DFT results

Formula	Space group	System	Functional	Remark	Result	experiment
Zr₃AsTe₃(001) surface	P2₁/m	-	r2SCAN meta-GGA	on (001), next to Zr	r2SCAN H₂(g) dissociative chemisorption barrier 1.378 eV	-
Li2ZnSnS4	Pc	-	HSE06 hybrid DFT	-	theoretical electronic band gap 3.36 eV	band gap 2.87 eV (powder, diffuse reflectance)
K₂AgAs	Cmcm	-	r2SCAN meta-GGA	-	magnetic moment per atom 0.00 μB/atom	-
Ni₂ZnGe₂	P3̄m1	-	r2SCAN meta-GGA	-	phonon-limited resistivity at 300 K along the most conductive direction (r2SCAN) 8.93 μΩ·cm; resistivity anisotropy ρ_max/ρ_min (r2SCAN) 1.39; r2SCAN electron-phonon resistivity at 77 K in the Ziman approximation 1.65 μΩ·cm; r2SCAN phonon-limited TCR at 300 K 0.364 % per K; τ_Drude (300 K, r2SCAN) 19.3 fs; r2SCAN plasma frequency 4.80 eV	-
Sc₃Ge	P4₂/n	-	r2SCAN meta-GGA	-	ρ_calc 3.93 g cm⁻³; energy above the convex hull of competing phases 41 meV/atom; cohesive energy of the solid 4.56 eV atom⁻¹; N(EF) 0.93 per eV per atom	-
Y2Rh2Zn	Immm	(001) surface	r2SCAN meta-GGA	-	γ_surf 1.30 J/m^2	-
Na4Ti5O12	P-3	(11-22) surface	r2SCAN+rVV10	-	VBM depth below vacuum 6.60 eV	-
Cs₄SCl₂	I4₁/amd	-	DD-r2SCANH with spin-orbit coupling	-	theoretical electronic band gap 4.32 eV	-
Zr₈N₅	P4̄m2	single molybdenum impurity atom	r2SCAN meta-GGA	-	solution energy of Mo relative to its pure element 1.26 eV; solution energy of Mo at the solubility limit 1.34 eV; volume change per Mo solute atom -5.5 Å^3	-
Sc4SbS2	Cmcm	-	r2SCAN+rVV10	-	mean atomic volume 20.2 Å³ per atom	-
Sc2CoGa8	P4/mmm	(113) surface	RPBE	on (113), next to Ga and Sc	E_ads(dissociated N₂, adjacent fragments, RPBE) 0.19 eV	-
Fe₂IrSi	F4̄3m	-	r2SCAN meta-GGA	-	mean atomic volume 12.2 Å³ per atom	-
Ta₇Ru₆B₈	P6/m	-	r2SCAN+rVV10	-	magnetic moment per atom 0.00 μB/atom	-
FeGa₄Al	I4/mcm	-	r2SCAN meta-GGA	-	incompressibility 88 GPa	-
LaPd₃P₂	C2/m	-	r2SCAN meta-GGA	-	mean atomic volume 17.3 Å³ per atom	-
Sm₃Ga₄	Immm	-	r2SCAN meta-GGA	-	particle elongation (Gibbs–Wulff construction) 1; Wulff shape flatness 1.457; mean specific surface energy of the Wulff polyhedron 1.00 J/m^2; E_f of a 5 nm nanoparticle -0.562 eV atom⁻¹; ECS sphericity 0.89	-